4H-ZnSe by DFT-r2SCAN -> average volume per atom 22.7 Å3/atom; vs lab value: ZnSe (F-43m): volume = 22.55 Å³/atom (diffraction)
Li2Pd3Pt [C2/m, no. 12] by the Boltzmann equation for a metal (on r²SCAN's electron-phonon coupling, with PBEsol's spin-orbit correction) -> electronic mean free path ℓ at room temperature from r²SCAN, with any spin–orbit coupling correction included 8.0 nm, resistivity due to phonon scattering at room temperature, calculated with the r2SCAN functional and any correction for spin-orbit interaction 15.26 uOhm cm, electrical resistivity of a square nanowire 8 nm wide at room temperature (r2SCAN, with any SOC correction) 24.5 uOhm cm, electron Drude lifetime τD at room temperature from r2SCAN, with spin–orbit correction if any 14.8 fs, resistivity anisotropy ρ_max/ρ_min 1.59, minimum eigenvalue of the electron-phonon resistivity tensor ρe-ph at room temperature 12.67 uOhm cm
melilite-type Ba2CuGe2O7 by r²SCAN+U (remark: without LO-TO splitting) -> highest-frequency Γ mode without LO–TO splitting 827 1/cm; vs lab value: highest zone-centre phonon = 838 cm⁻¹ (single crystal, 300 K, polarized infrared reflectivity)
MgHgSi2P4 [I-4, no. 82] by DFT-r2SCAN -> total magnetic moment per atom 0.00 μB per atom